Simulation summary

## HgSnS₂ (space group P4mm)
rSCAN results
remark: doubtful
density of states within about 0.2 eV of the Fermi energy: 0.181 states/eV per atom

## Zr₃GeO₈ (space group Cmmm), in the Sn₃GeO₈ lattice
GGA-PBE results
incompressibility: 225 GPa

## Bi₃Cu₂Au (space group P3̄m1)
GGA-PBEsol results
volumetric mass density: 11.84 g/cm3
average distance from each atom to its closest neighbor: 2.712 angstrom
unit-cell parameter a: 4.429 angstrom
c: 15.70 angstrom
average of the 6 shortest interatomic distances from the Bi site: 2.874 angstrom

## BaPbZr2O6 (space group Amm2)
GGA-PBE results
unit-cell parameter a: 8.418 angstrom
lattice parameter b: 5.952 angstrom
c: 6.029 angstrom
volumetric mass density: 6.848 g/cm3
average distance from each atom to its closest neighbor: 2.183 angstrom

## Ga₃P₂As (space group Imm2)
GFN1-xTB (tight binding) results
volume per atom: 22.9 Å3/atom

## HfZn₂GeO₆ (space group R3)
GGA-PBE results
remark: without LO-TO splitting
highest optical phonon frequency at Γ: 717 cm⁻¹

## Cs2TlMnH6 (space group Fm-3m)
revPBE results
net magnetic moment μ: 0.39 μ_B/atom

## NiMo₃ (space group Pm3̄m)
GGA-PBE results
remark: doubtful: it includes the strain energy of another functional's geometry
ΔHf: 0.12 eV atom⁻¹

## hcp Re, +0.75% isotropic strain within the (0001) plane
GGA-PBEsol results
volume per atom: 14.7 Å3/atom
experiment: unstrained Re (P63/mmc): volume 14.71 Å³/atom (diffraction)

## antiperovskite SnCa₃O, uniaxial strain ε = +0.75% along [001]
CHGNet 0.3.0+D3(BJ) (machine-learned potential) results
remark: without LO-TO splitting
highest optical phonon frequency at Γ: 184 cm⁻¹

## V2S2SeTe (space group P3m1)
LDA results
density of states within about 0.2 eV of the Fermi energy: 0.838 states/eV per atom
spin polarisation near the Fermi level: -0.20 %
maximum atom-resolved spin moment: 0.396 μB

## HfCoGe2Si2 (space group R3m), -3% biaxial strain in the (11-20) plane
PET-MAD-S 1.6 (machine-learned potential) results
volume per atom: 15.5 Å3/atom